Simulation summary

crystal & space group & case & method & remark & calculated bandgap energy [eV] & measured \\
\hline
RhV & P4/mmm & +1.12% shear strain between [110] and [001] & HSE06 & - & 0.00 & - \\
KO$_{2}$Cl & Cmcm & - & HSE06 & - & 4.20 & - \\
C16H4I4P4 & P-1 & at 1.5 GPa & HSE06+D3(BJ) & - & 1.54 & - \\
MgBi2O6 & P-31m & - & HSE06 & doubtful: two programs disagree under PBEsol & 2.07 & MgBi2O6 (P42/mnm): optical gap = 1.8 eV (at an unstated temperature, on a degenerate n-type polycrystal) \\
Cs$_{2}$TeCl$_{2}$Br$_{4}$ & I4/mmm & - & LC-ωPBE & - & 7.14 & - \\
Ta$_{7}$Ge & Pm$\bar{3}$ & - & MS-PBEl & - & 0.00 & - \\
AlCuF$_{6}$ & P$\bar{3}$ & - & PBEsol & doubtful & 0.87 & - \\
Hf4Fe4Cu2Rh2AlIn3 & Fmm2 & +1% biaxial strain in the (001) plane & HSE12s & - & 0.00 & - \\
wurtzite ZnS & P63mc & +1.2% shear strain between [1-100] and [11-20] & LDA & - & 2.20 & unstrained ZnS (2H, P63mc): band gap = 3.91 eV (2 K, gap at Gamma) \\
CrW$_{2}$TiN$_{4}$ & P3m1 & P3m1 order with 9% unlike pairs & v2-sregTM & - & 0.00 & - \\
C15H10O2 & P-1 & at 4.5 GPa & r2SCAN0 & - & 2.75 & - \\
Ca$_{2}$Si$_{3}$O$_{8}$ & C2/m & +1% biaxial strain in the (001) plane & B3PW91 & - & 6.54 & - \\
WC-type zirconium monotelluride & - & +3% uniaxial strain along [1-100], other dimensions held & HSE06 & - & 0.00 & - \\
ZrSe2 & R-3m & - & HSE06+D3(BJ) & - & 0.90 & ZrSe2 (P-3m1): band gap = 1.18 eV \\
PdPt$_{7}$ & Fm$\bar{3}$m & at 3 GPa & HSE06 & - & 0.00 & - \\
Sc8ZrN6 & R-3 & at 4.5 GPa & HSE12s & - & 0.00 & - \\
potassium niobate & Amm2 & +1.5% shear strain between [001] and [100] & LDA & doubtful: the cells may differ in a second way, such as a distortion that only some of them made, so their differences needn't come from the stated change & 2.22 & - \\
C$_{24}$H$_{18}$N$_{6}$ & P$\bar{1}$ & +2.4% biaxial strain in the (010) plane & r2SCAN+D3(BJ) & - & 0.19 & - \\
ZrHf$_{2}$S$_{4}$Se$_{2}$ & P$\bar{3}$m1 & - & MGGAC & - & 0.72 & - \\
BiIn$_{2}$As & P$\bar{4}$m2 & - & SCAN+rVV10 & - & 0.00 & - \\
MgRhZn2O6 & R3 & at 5 GPa & PBEsol & - & 0.00 & - \\
Ba2Pt4GeSb3 & P-4m2 & +2.4% biaxial strain in the (110) plane & LAK & - & 0.00 & - \\
PdAu$_{5}$ & P4/mmm & - & HISS & - & 0.00 & - \\
AlZn$_{4}$Pd$_{5}$ & P4/mmm & - & HSE06 & - & 0.00 & - \\
hafnium oxide & Pbca & - & vdW-DF3-opt1 & - & 4.36 & HfO2 (phase not stated): band gap = 5.68 eV \\
TiCs$_{2}$F$_{2}$Br$_{4}$ & C2/m & - & r²SCAN & - & 1.85 & - \\
TiCdN$_{2}$ & I$\bar{4}$2d & - & DD-RSH-CAM & - & 3.10 & - \\
Ti$_{3}$MoS$_{4}$Se$_{4}$ & P3m1 & - & HSE06 & - & 0.00 & - \\
SbBS & R$\bar{3}$m & - & HISS & - & 0.00 & - \\
Li2ThAs2 & P-3m1 & - & r²SCAN & - & 1.41 & - \\
HfSnTe4 & P-3m1 & at 8 GPa & HSE12 & - & 0.00 & - \\
LiHfIrGe & F-43m & - & DD-r2SCANH & - & 1.91 & - \\